Calculated properties

DFT (r2SCAN) run on FeB-type MnB [Pnma] finished: a-axis length = 5.487 Å, b = 2.958 Å, lattice constant c = 4.109 Å [experiment: a = 5.58, b = 2.98, c = 4.15 Å (room-temperature XRD, on the paper's own axes)]
r²SCANh run on rock-salt HfN [Fm-3m] finished: elastic modulus C33 = 625 GPa, elastic modulus C44 = 130 GPa, elastic modulus C66 = 130 GPa [experiment: C44 150 GPa (rock salt)]
vdW-DF2 run on B2 ScRu [Pm-3m] finished: average volume per atom = 17.6 Å³/atom [experiment: volume 16.43 Å³/atom (diffraction)]
BEEF-vdW run on Ru4LaP12 [Im-3] finished: magnetic moment = 0.00 Bohr magnetons per atom
an optimally tuned hybrid with spin-orbit coupling run on Na3As-type Na3Sb, on the r2SCAN+rVV10 structure finished: calculated band-gap energy = 1.29 eV [experiment: band gap 1.1 eV (hexagonal, Na3As type, n-type)]
PBE+D3 run on ferrite (Fe) finished: a-axis length = 2.807 Å [experiment: a = 2.863 Å (diffraction)]
vdW-DF-cx run on MnGa4 [Im-3m] finished: longitudinal elastic wave velocity = 5.37 km/s, vT = 3.25 km/s, Debye temp. = 416 K [experiment: Debye temperature 389 K (cubic PtHg4 type, calorimetric, relaxation calorimetry)]
DFT (LDA) run on Ga3Sc5 [P63/mcm] finished: average volume per atom = 19.6 Å³/atom
rev-vdW-DF2 run on 1T-VSe2 (remark: the same as without the splitting, since it is a metal in rev-vdW-DF2) finished: highest Γ-point phonon frequency including LO-TO splitting = 336 cm^-1
hybrid DFT (HSE06) run on rock-salt LiCl [Fm-3m] finished: enthalpy of formation = -1.95 eV per atom [experiment: formation enthalpy -408.3 kJ/mol (at 298 K)]
r²SCANh run on B1 SrS finished: a-axis length = 6.037 Å [experiment: a = 6.02 Å (cubic)]
r²SCAN0 run on AlAs finished: highest Γ-point phonon frequency including LO-TO splitting = 412 cm^-1, longitudinal optical phonon frequency at the Γ point = 412 cm^-1 [experiment: zone-centre LO phonon 12.1 THz (cubic)]
PBE+D3 run on euclase (BeAlSiO5H) finished: rigidity modulus μ of the isotropic aggregate = 93.0 GPa, isotropic Young's modulus = 230 GPa, isotropic transverse contraction ratio = 0.238, elastic modulus C11 = 274 GPa, elastic modulus C12 = 81.4 GPa, elastic modulus C13 = 97.4 GPa
PBE0 run on MgCu2-type Al2Gd finished: spin moment per Gd atom = 7.26 μB
DFT (LDA) run on Ni3B2O6 kotoite finished: static dielectric constant ε0 = 13.0
r²SCANh run on CdI2-type ZrSe2 finished: average volume per atom = 26.9 Å³/atom
r²SCAN+D4 run on NaCaB5O6(OH)6·5H2O [P-1] finished: calculated Eg (direct) = 5.95 eV
G₀W₀@r²SCAN run on paraelectric SbSI, on the r2SCAN+rVV10 structure finished: calculated Eg (direct) = 2.60 eV [experiment: smallest direct gap 1.88 eV (paraelectric, along c, 298 K, E parallel to c, absorption edge)]
SCAN run on delta-TaN [Fm-3m] finished: enthalpy of formation = -0.90 eV per atom [experiment: TaN (phase not stated): formation enthalpy -58.2 kcal/mol, or -1.26 eV/atom (298 K)]
PBE+U run on WAg2O4 [Pnn2] (remark: without LO-TO splitting) finished: maximum zone-center phonon frequency (no LO-TO splitting) = 860 cm^-1 [experiment: WAg2O4 (Fd-3m): highest zone-centre phonon 912 cm⁻¹ (powder, micro-Raman)]
PBE+U run on scheelite-type WBaO4 finished: a-axis length = 5.703 Å, lattice constant c = 12.810 Å [experiment: a = 5.614, c = 12.715 Å (tetragonal)]
PBE0 run on InBr [Cmcm] finished: average volume per atom = 33.9 Å³/atom [experiment: volume 32.67 Å³/atom (diffraction)]
DFT (PBE) run on Ba4Ge3S9Cl2 [P63] finished: average volume per atom = 29.3 Å³/atom [experiment: volume 27.96 Å³/atom (293 K, diffraction)]
vdW-DF-cx run on spinel Sn3N4 finished: elastic modulus C33 = 258 GPa, elastic modulus C44 = 128 GPa, elastic modulus C66 = 128 GPa
optB88-vdW run on sillenite TiBi12O20 finished: calculated Eg (direct) = 2.73 eV
rVV10 run on CeNi2Al3 [P6/mmm] finished: enthalpy of formation = -0.61 eV per atom
PBE0 run on BaSn5 [P6/mmm] finished: average volume per atom = 29.7 Å³/atom
rev-vdW-DF2 run on Heusler AlTiCo2 [Fm-3m] finished: a-axis length = 5.796 Å [experiment: a = 5.85 Å (L2_1)]
BLYP run on hexagonal WC finished: compression modulus = 350 GPa [experiment: bulk modulus 411.8 GPa (powder, synchrotron XRD in a diamond anvil cell to 50 GPa)]
r²SCANh run on Na2O [Fm-3m] finished: enthalpy of formation = -1.35 eV per atom [experiment: formation enthalpy -415.9 kJ/mol (298 K)]
B3LYP run on AgVO2(IO3)2 [Pccn] (remark: it relaxed far from the starting structure) finished: enthalpy of formation = -0.83 eV per atom
r²SCANh run on EuK2SiSe5 [P21/c] finished: enthalpy of formation = -1.31 eV per atom